DFT results

1. LuCuSi (space group P6_3mc), ε_biax = +2% in the (0001) plane: WC V/N 17.1 Å³/atom; vs expt.: unstrained LuCuSi (P63/mmc): volume = 17.33 Å³/atom (diffraction)
2. CuAu-ordered copper indium sulfide (space group P-4m2), ε_biax = +1.5% in the (110) plane: BEEF-vdW energy relative to the unstrained structure 1.797 meV/atom, mean in-plane stress σ∥ (positive = tensile) 0.905 GPa
3. Ag2ZrF6 (space group P-31m): r2SCAN (remark: doubtful: two programs disagree under PBEsol) lattice constant c 5.245 Å
4. Sr2OPo (space group P4/nmm): PBEsol V/N 27.3 Å³/atom
5. MoNi2Al (space group P4/mmm): PBEsol bulk modulus K 213 GPa
6. HfZr3Au4Al4 (space group Imm2): r²SCAN+D3(BJ) V/N 18.3 Å³/atom
7. In4GaPAs4 (space group R3m), ε_biax = +1.5% in the (0001) plane: r2SCAN (remark: without LO-TO splitting) ω_max(Γ) 343 cm⁻¹
8. Ba3Mg2As4 (space group C2/m), P = 1.5 GPa: r2SCAN V/N 28.8 Å³/atom
9. NaLiSrSiO4 (space group I-4), ε_biax = -2% in the (001) plane: PBEsol energy relative to the unstrained structure 4.216 meV/atom, mean in-plane stress σ∥ (positive = tensile) -2.800 GPa
10. Zr4W (space group I4/m): r2SCAN ρ 8.424 g cm⁻³, mean nearest-neighbour distance 2.856 Å, a 7.928 Å, lattice constant c 3.442 Å, Zr-site bond length averaged over the 14 nearest neighbours 3.267 Å
11. Mg4NbVAs6 (space group Cm): PBEsol (remark: doubtful: it relaxed to a cell whose proportions differ from the given one's by over 8%) formation enthalpy -0.26 eV/atom
12. LaCo2Sn2B (space group P4/mmm): r2SCAN V/N 17.9 Å³/atom
13. NaAlNH (space group P6_3mc): PBEsol formation enthalpy -0.71 eV/atom
14. Hf3Ni2IrCu3Al3 (space group Imm2): MACE-MPA-0 (machine-learned potential) G_Hill 43.73 GPa, Hill Young's modulus EH 120.2 GPa, maximum zone-centre phonon frequency ω_max of the modelled cell 294.7 cm⁻¹, ΔH_mix relative to HfIrCuAl (F-43m) and HfNiCuAl (F-43m) -3.084 meV/atom, Hill-averaged Poisson ratio 0.374, polycrystalline longitudinal sound velocity 4.561 km s⁻¹
15. La2ScAg3 (space group P4/mmm): r²SCAN+D3(BJ)+SOC formation enthalpy -0.24 eV/atom
16. AgZnGa6 (space group P4/mmm): PET-OMat-S (machine-learned potential) single-crystal elastic constant C11 43.35 GPa, single-crystal elastic constant C12 51.01 GPa, single-crystal elastic constant C13 44.43 GPa, single-crystal elastic constant C33 53.63 GPa, single-crystal elastic constant C44 0.62 GPa
17. InAl3AsSb3 (space group R3m), with the lattice vectors of InAl3PSb3: PBEsol (remark: without LO-TO splitting) ω_max(Γ) 339 cm⁻¹
18. Ti4Al (space group I4/m): HSE06 formation enthalpy -0.17 eV/atom
19. Ti4O2PSe (space group P-6m2): MACE-MPA-0 (machine-learned potential) (remark: without LO-TO splitting) ω_max(Γ) 348 cm⁻¹
20. niobium disulphide (space group R-3m), P = 0.5 GPa: BEEF-vdW (remark: without LO-TO splitting) ω_max(Γ) 389 cm⁻¹; vs expt.: NbS2 (3-layer polytype, R3m) at ambient pressure: highest zone-centre phonon = 450 cm⁻¹ (Raman spectroscopy)
21. TaWNbRu (space group F-43m): AM05 (remark: doubtful) mean Fermi velocity ⟨vF⟩ 3.097 10⁵ m/s
22. Sn3C6Si (space group R3m): HSE06 formation enthalpy 1.06 eV/atom
23. In2Ga2Te3Se3 (space group Cm): r²SCAN+rVV10 (remark: doubtful: it includes the strain energy of another functional's geometry) ΔH_mix relative to InGaSe3 (Cmc21) and InGaTe3 (Cmc21) 28.48 meV/atom
24. Sc4Al3N7 (space group R-3m): HSE06 calculated direct gap Eg,dir 2.308 eV, directionally averaged hole effective mass (harmonic mean) 0.445 mₑ
25. BaSrSn2Se6 (space group Amm2): MACE-MPA-0 (machine-learned potential) formation enthalpy -0.98 eV/atom
26. In2Ga3Sb3As2 (space group R3m): PBEsol formation enthalpy -0.12 eV/atom
27. TiW3B4 (space group Pmm2): PBEsol formation enthalpy -0.64 eV/atom
28. SrCaAuSb (space group F-43m): MACE-MPA-0 (machine-learned potential) bulk modulus K 38 GPa
29. CaNiZnAl2 (space group I4mm): r2SCAN (remark: without LO-TO splitting) ω_max(Γ) 319 cm⁻¹
30. dicobalt nitride (space group Pnnm), ε_biax = +2.4% in the (001) plane: PET-OMAD-S (machine-learned potential) energy relative to the unstrained structure 11.86 meV/atom, mean in-plane stress σ∥ (positive = tensile) 8.835 GPa
31. YGa (space group Cmcm): HSE03 V/N 24.1 Å³/atom; vs expt.: volume = 23.79 Å³/atom (diffraction)
32. AuSbS2 (space group Cm): PET-MAD-S 1.6+D3(BJ) (machine-learned potential) formation enthalpy -0.06 eV/atom